Calculated properties

## ordered W0.5Mo0.5, film, in (100) orientation,, thickness of about 8 Å, with substitution of the outermost Mo by Nb
HSE06 results
work function φ: 4.03 eV

## Mg3RhCu2 (110) (No. 123), 6.6 Å thin film
r2SCAN results
work function φ: 4.09 eV

## MoAs2 (C2/m), (010) surface, 4.9 Å film
r2SCAN results
work function φ: 4.79 eV

## ScMn2Al5 (100) (No. 139), 9.8 Å thin film
r2SCAN results
work function φ: 4.32 eV

## Ta5Sn (010) (No. 65), 6.8 Å thin film
r2SCAN results
work function φ: 5.04 eV

## LaIr2Al2 (100) (No. 129), 12.8 Å thin film
optB88-vdW results
work function φ: 4.13 eV

## Ti3Ir2CuGaAl2 (010) (No. 38), 18.6 Å thin film
r2SCAN results
work function φ: 4.42 eV

## WTi2O6, (10-10) film, about 13 Å thick (on the ordered crystal's own axes)
r2SCAN results
remark: doubtful
work function φ: 3.22 eV

## ordered Ba0.5Ca0.5AuAs (11-20) (No. 164), 6.7 Å thin film
MS1 results
work function φ: 3.70 eV

## CoPdNi2 (11-20) (No. 187), 5.1 Å thin film
PBEsol results
work function φ: 4.66 eV

## Heusler TaNi2Al (110), 6.3 Å thin film
MGGAC results
work function φ: 4.55 eV

## ZrRh3Zn2 (10-10) (No. 164), 7.5 Å thin film
HSE03 results
work function φ: 3.92 eV

## AuAl (001) (No. 129), 5.3 Å thin film
HSE06 results
remark: doubtful
work function φ: 4.43 eV

## HfNb2Si2 (P4/mbm), (100) surface, 13.6 Å film
MS0 results
work function φ: 4.04 eV

## PuRh3 (Pm-3m), (111) surface, 6.8 Å film
HSE06 results
work function φ: 3.95 eV

## SrPd5Bi2 (Immm), (001) surface, 11.5 Å film
PBEsol results
work function φ: 4.28 eV

## Ta3Te2 (No. 139), two-dimensional crystal, 1-layer
r²SCAN+D3(BJ) results
remark: doubtful
work function φ: 3.70 eV

## Y2Zr2N3 (001) (No. 12), 16.6 Å thin film
LDA results
work function φ: 3.73 eV

## BaRu2O6 (100) (No. 55), 9.0 Å thin film
SCAN+rVV10 results
work function φ: 4.91 eV

## Ca2Cu2Sn (010) (No. 15), 5.6 Å thin film
r2SCAN results
work function φ: 2.64 eV

## HfCoAl2, (001) film, about 13 Å thick (on the ordered crystal's own axes), with In for the outermost Al
HSE06 results
work function φ: 3.74 eV

## HfB (Cmcm), (001) surface, 11.2 Å film
HSEsol results
work function φ: 3.29 eV

## Ba2Ca3Ag2 (110) (No. 12), 12.6 Å thin film
rev-vdW-DF2 results
work function φ: 2.65 eV

## La4AuBr5 (010) (No. 12), 6.1 Å thin film
PBEsol results
work function φ: 2.86 eV

## Hf5MnFe4 (P4/mmm), (110) surface, 8.8 Å film
r²SCAN+rVV10 results
work function φ: 4.56 eV

## Zr4NiBi2 (101) (No. 140), 6.9 Å thin film
PBEsol results
work function φ: 3.59 eV

## ordered Hf1.5Zr0.5Pd (110) (No. 99), 4.6 Å thin film
optB88-vdW results
work function φ: 3.65 eV

## Pd3AuSb8 (0001) (No. 148), 3.8 Å thin film
r²SCAN+SOC results
work function φ: 4.30 eV

## TiTe (Pnma), (110) surface, 9.7 Å film
r2SCAN results
work function φ: 4.11 eV

## Ti2FeIn, film, in (110) orientation,, thickness: approx. 8 Å, indexing: ordered cell, substitution: Cd for outermost In
LDA results
work function φ: 4.41 eV

## PtTe2 (No. 186), two-dimensional crystal, number of layers: 2
rev-vdW-DF2 results
work function φ: 4.24 eV
experimental value: PtTe2 (1T, P-3m1): work function 4.65 eV (single crystal, (001) face, ultraviolet photoelectron spectroscopy)

## CaNi2Ga2 (100) (No. 129), 4.1 Å thin film
PBEsol results
remark: doubtful
work function φ: 2.86 eV